Compound	Symmetry	Case	expt.	Functional	Remark	Result
Ti3Co2Ir3	P-62m	-1.2% [0001] uniaxial strain	-	r2SCAN	-	DOS within ~0.2 eV of EF 0.870 states/eV per atom; ΔE vs. the undeformed cell 1.999 meV per atom; σ_uniaxial (tensile > 0) -3.454 GPa
Mg2CoZnCu2	C2/m	-	-	r2SCAN	-	mass density 5.926 g cm⁻³; average nearest-neighbor distance 2.572 Å; cell parameter a 8.404 Å; lattice constant b 4.906 Å; unit-cell parameter c 4.871 Å; β angle of the conventional unit cell 123.2 deg
CuZn2Al	Pmm2	-	-	HSE12s	-	mean atomic volume 14.4 Å³/atom
BaLaV2O5	P4/mmm	-	-	MS1	-	DOS within ~0.2 eV of EF 0.496 states/eV per atom; spin polarization P close to the Fermi level 80.52 %; max. atomic spin moment ms 1.902 μ_B
BaSnBiTaO6	Cm	-	-	r2SCAN	-	mass density 7.599 g cm⁻³; average nearest-neighbor distance 2.094 Å; cell parameter a 10.01 Å; lattice constant b 6.005 Å; unit-cell parameter c 6.439 Å; β angle of the conventional unit cell 123.1 deg
YIn2S3	P-3m1	-	-	PBEsol	without LO-TO splitting	highest phonon wavenumber at q = 0 (without LO–TO splitting) 253 cm⁻¹
Ga5P3As2	I-4m2	on the lattice of In5P3As2	unstrained GaAs0.4P0.6 (alloy, F-43m): band gap = 2.1 eV (300 K)	TASK	-	calculated energy band gap 0.50 eV
Rh2Co3Ni	C2/m	-	-	PBEsol	-	DOS within ~0.2 eV of EF 1.345 states/eV per atom; spin polarization P close to the Fermi level -18.47 %; G_VRH 120.3 GPa; Young's modulus (Voigt–Reuss–Hill average) 308.9 GPa; max. atomic spin moment ms 1.817 μ_B; ν (Hill average) 0.283
PtAg3	Pm-3m	-	-	HSE12	-	DOS within ~0.4 eV of EF 0.207 states/eV per atom
WC-type zirconium monotelluride	-	-0.75% [11-20] uniaxial strain	-	r2SCAN	without LO-TO splitting	highest phonon wavenumber at q = 0 (without LO–TO splitting) 204 cm⁻¹
Ti2Au	I4/mmm	-	-	rVV10	-	wavenumber of the lowest-lying optical phonon at the Brillouin zone centre (negative if imaginary) 116.7 cm⁻¹
marcasite osmium dinitride	-	-	-	SevenNet-l3i5 (machine-learned potential)	without LO-TO splitting	highest phonon wavenumber at q = 0 (without LO–TO splitting) 852 cm⁻¹
W8NbMo	P-1	-3% isotropic strain within the (001) plane	-	HSE06	-	DOS within ~0.2 eV of EF 0.337 states/eV per atom; ΔE vs. the undeformed cell 50.90 meV per atom; average in-plane stress (σxx + σyy)/2 (tensile > 0) -17.55 GPa
VTaGe4	C2/m	at 20 GPa	-	HSE06	-	DOS within ~0.2 eV of EF 0.251 states/eV per atom
LaY3Pd4O10	Pm	+2.4% biaxial strain in the (001) plane, other dimensions held	-	r2SCAN	-	ε(0) 20.6
YAgCu	I4mm	-	-	PET-OMAD-S (machine-learned potential)	-	E_form -0.22 eV/atom
Ti3GaC	Cmcm	-1.6% [001] uniaxial strain	-	PBEsol	-	DOS within ~0.2 eV of EF 0.683 states/eV per atom; ΔE vs. the undeformed cell 3.404 meV per atom; σ_uniaxial (tensile > 0) -5.021 GPa
Gd4O4SeS	C2/m	-	-	HSE06	-	ν (Hill average) 0.267; speed of sound (longitudinal, polycrystalline) 5.155 km/s; S-wave velocity of the polycrystalline material 2.908 km/s; θD from the mean sound velocity 370.2 K
InAl2P2Sb	I-4m2	-	-	PBEsol	without LO-TO splitting	highest phonon wavenumber at q = 0 (without LO–TO splitting) 395 cm⁻¹
γ-TiCu	P4/nmm	applied [100]–[001] shear of +1.5%	-	HSE06	without LO-TO splitting	highest phonon wavenumber at q = 0 (without LO–TO splitting) 321 cm⁻¹
silane	C2/c	at 8 GPa	-	r²SCAN+rVV10	-	wavenumber of the lowest-lying optical phonon at the Brillouin zone centre (negative if imaginary) 97.79 cm⁻¹
cadmium gallate	P-42m	+2.4% isotropic strain within the (001) plane	unstrained CdGa2O4 (Fd-3m): band gap = 3.5 eV (powder, diffuse reflectance)	r²SCAN0	-	calculated energy band gap 4.09 eV
V2Rh3Ir3	P-6m2	-	-	LDA	-	DOS within ~0.2 eV of EF 0.515 states/eV per atom
WRu2Ni	I4/mmm	lattice parameters set to WCo2Ni values	-	PBEsol	without LO-TO splitting	highest phonon wavenumber at q = 0 (without LO–TO splitting) 294 cm⁻¹